Calculated properties

Crystal  Space group  Functional  Remark  Net magnetic moment [μB/atom]  measured
CaIrO3  Cmcm  rev-vdW-DF2  in its own antiferromagnetic order  0.00  saturation moment per atom 0.008 μB (polycrystal, 5 K, SQUID magnetometry)
CuAl2O4  No. 227  revTPSS  -  0.14  -
FeB-type MnB  No. 62  vdW-DF3-opt2  -  0.90  saturation moment per atom 0.96 μB (0 K)
EuCdGeS4  Ama2  revPBE  in its own antiferromagnetic order  0.00  -
L12 Ni3Si  -  revPBE+D3  -  0.00  -
ferberite (FeWO4)  -  HSE06  in its own antiferromagnetic order  0.00  -
orthorhombic VIr  -  PBE0  in its own antiferromagnetic order  0.00  -
full-Heusler Ru2VSi  -  r²SCAN0  in its own antiferromagnetic order  0.00  -